DFT results

compound & space group & system & lab value & theory & remark & result \\
\hline
calcium vanadium boride (CaVB₄) & No. 191 & - & - & hybrid DFT (HSE06) & without LO-TO splitting & highest optical phonon frequency at Γ 843 cm-1 \\
CaO3 & Aea2 & +1.5% biaxial strain in the (001) plane, other dimensions held & - & PBE0 & - & calculated smallest direct gap 5.349 eV \\
ordered Cd₀.₂₅Zn₀.₇₅Te & No. 115 & biaxially strained by +1.6% in the (001) plane & - & hybrid DFT (HSE06) & - & calculated smallest direct gap 1.898 eV \\
Au-Cu-In compound Au₂Cu₃In & No. 187 & - & - & DFT (PBEsol) & - & V/N 15.4 Å3/atom \\
calcium magnesium selenide (Ca₂MgSe₃) & No. 164 & - & - & DFT (PBEsol) & - & m_h* (harmonic average over directions) 0.388 m_0; modulus of rigidity (Hill average) 35.03 GPa; Hill Young's modulus E_H 86.97 GPa; elastic stiffness constant C11 99.45 GPa; elastic stiffness constant C12 32.56 GPa \\
vanadium gallium carbide (V₂GaC) & No. 194 & +3.6% strain along the [112̄0] axis, no transverse cell relaxation & - & DFT (r2SCAN) & - & wavenumber of the lowest-lying optical phonon at the Brillouin zone centre (negative if imaginary) 93.76 cm-1 \\
TiSiO4 & Pmc21 & - & - & MACE-MPA-0+D3(BJ) (machine-learned potential) & - & modulus of rigidity (Hill average) 38.41 GPa; Hill Young's modulus E_H 76.04 GPa; Hill-averaged Poisson ratio -0.010; longitudinal wave velocity of the polycrystalline aggregate 5.017 km s⁻¹; transverse elastic wave velocity in the polycrystal 3.565 km s⁻¹; Θ_D (elastic) 491.4 K \\
L10 AgPd & - & m/n superlattice, m = 1, n = 1 & - & EAM (force field) & - & V/N 15.7 Å3/atom \\
lead tin sulfide (PbSn₃S₄) & No. 65 & - & - & DFT (r2SCAN) & - & largest normal-mode wavenumber at the simulation cell's Brillouin-zone center 237.5 cm-1 \\
GaAl3P3N & Pmm2 & - & - & DFT (r2SCAN) & - & CBM effective mass 0.23 m_0 \\
In₃SbTe₂ & No. 71 & - & - & HISS+SOC & - & calculated VBM–CBM gap 0.00 eV \\
Co-Ni-Ag-Cu compound CoNiAgCu & No. 25 & - & - & DFT (PBEsol) & - & incompressibility 173 GPa \\
cinnabar (HgS) & P3221 & +1.6% biaxial strain in the (11-20) plane & unstrained HgS (cinnabar, P3121): a = 4.149, c = 9.495 Å (298 K, X-ray diffraction), density 8.1 g/cm³ & r2SCAN+D3(BJ) & - & lattice parameter a 4.219 Å; unit cell dimension c 9.702 Å; crystallographic density D_x 7.854 g cm⁻³; average distance from each atom to its closest neighbor 2.377 Å; shortest center-to-vertex distance in the S coordination polyhedron 2.376 Å; maximum first-shell bond length around sulfur 2.378 Å \\
RhAlCl6 & C2 & - & - & r2SCAN+D3(BJ) & - & V/N 22.1 Å3/atom \\
scandium indium nitride (Sc₂InN₃) & No. 164 & - & - & DFT (LDA) & - & V/N 11.3 Å3/atom \\
nickel silicide (NiSi₂) & No. 225 & - & - & HSE12s & - & wavenumber of the lowest-lying optical phonon at the Brillouin zone centre (negative if imaginary) 312.3 cm-1 \\
Mg-Fe-Pt compound MgFePt₂ & No. 123 & - & - & SevenNet-l3i5 (machine-learned potential) & doubtful: it relaxed to a cell whose proportions differ from the given one's by over 8%; without LO-TO splitting & highest optical phonon frequency at Γ 341 cm-1 \\
PbPtS3Se & C2/m & - & - & DFT (r2SCAN) & - & Pb-site bond length averaged over the 6 nearest neighbours 2.707 Å \\
gallium aluminum nitride (GaAl₂N₃) & No. 44 & biaxially strained by -2% in the (001) plane & GaAl2N3 (alloy, P63mc): band gap 4.87 eV (film, optical transmittance and reflectance) & TASK & - & calculated smallest direct gap 4.706 eV \\
Sr₃S₂Te & No. 164 & - & - & PBEsol+D3(BJ) & - & m_h* (harmonic average over directions) 0.473 m_0; modulus of rigidity (Hill average) 31.87 GPa; Hill Young's modulus E_H 79.10 GPa; elastic stiffness constant C11 90.40 GPa; elastic stiffness constant C12 25.45 GPa \\
potassium scandium sulfide (KScS₂) & No. 164 & - & - & PET-OMAD-S+D3(BJ) (machine-learned potential) & - & E_form -1.93 eV/atom \\
MgBeSn₂P₂As₂ & No. 1 & (001) in-plane biaxial strain of +3%, no out-of-plane cell relaxation & - & hybrid DFT (HSE06) & - & calculated VBM–CBM gap 1.32 eV \\
RbNaAu4P2 & I-4 & - & - & DFT (r2SCAN) & doubtful & mean electronic dielectric constant ε_∞ 10.34; static refractive index n(0) averaged over directions 3.215 \\
Mg-Zr compound Mg₃Zr₂ & No. 166 & biaxially strained by +2% in the (0001) plane & - & EAM (force field) & without LO-TO splitting & highest optical phonon frequency at Γ 270 cm-1 \\
ordered HgS₀.₂₅Te₀.₇₅ & No. 156 & - & - & DFT (r2SCAN) & - & lattice parameter a 4.536 Å; unit cell dimension c 14.86 Å; crystallographic density D_x 7.635 g cm⁻³; average distance from each atom to its closest neighbor 2.741 Å \\
Y-Cu-Ag compound Y₃Cu₂Ag & No. 123 & keeping the Y₃Au₂Ag lattice & - & hybrid DFT (HSE06) & - & calculated VBM–CBM gap 0.00 eV \\
W-Cu compound WCu₂ & No. 139 & keeping the TaCu₂ lattice & - & hybrid DFT (HSE06) & - & density of states within about 0.2 eV of the Fermi energy 0.436 states/eV per atom; mean carrier speed at the Fermi energy 6.234 10⁵ m/s \\
Ta-Nb-Ir-Ni compound Ta₂NbIrNi₂ & No. 107 & - & - & optB88-vdW & doubtful: it includes the strain energy of another functional's geometry & mixing energy relative to Nb₃IrNi₂ and Ta₃IrNi₂ in the P4/mmm structure -2.247 meV per atom \\
In2AsN & P4/mmm & - & - & SevenNet-0 (machine-learned potential) & - & V/N 20.0 Å3/atom \\
CsGeSbI₆ & No. 149 & pressure: 4 GPa & - & DFT (LDA) & - & V/N 37.7 Å3/atom \\
B₂NP & No. 156 & - & - & hybrid DFT (HSE06) & - & calculated VBM–CBM gap 1.23 eV \\
cubic Li₃Sb & - & +2.4% [110]/[001] shear strain & - & hybrid DFT (HSE06) & - & wavenumber of the lowest-lying optical phonon at the Brillouin zone centre (negative if imaginary) 157.1 cm-1 \\